{"formula": "B2Fe2Ti", "sg": "Pmm2, orthorhombic", "xc": "DFT (r2SCAN)", "volume [A^3/atom]": 9.9}
{"formula": "RhTi2", "sg": "I4/mcm, tetragonal", "xc": "DFT-PBE", "volume [A^3/atom]": 16.6}
{"formula": "B13Ta2Zr5", "sg": "P-6m2, hexagonal", "xc": "DFT-PBE", "volume [A^3/atom]": 10.4}
{"formula": "Bi2SiO5", "sg": "Cmc21", "xc": "r²SCAN+rVV10", "volume [A^3/atom]": 13.7}
{"formula": "B2Ca3N4", "sg": "C2/m, monoclinic", "xc": "DFT (r2SCAN)", "volume [A^3/atom]": 13.6}
{"formula": "spinel cadmium indium sulfide", "xc": "r²SCAN+rVV10", "volume [A^3/atom]": 22.9, "measured": "volume = 22.48 Å³/atom (diffraction)"}
{"formula": "CsF2Rb", "sg": "Fd-3m, cubic", "xc": "DFT-PBE", "volume [A^3/atom]": 26.1}
{"formula": "AlRe3Sc2", "sg": "P6_3/mmc, hexagonal", "xc": "DFT (r2SCAN)", "volume [A^3/atom]": 17.0}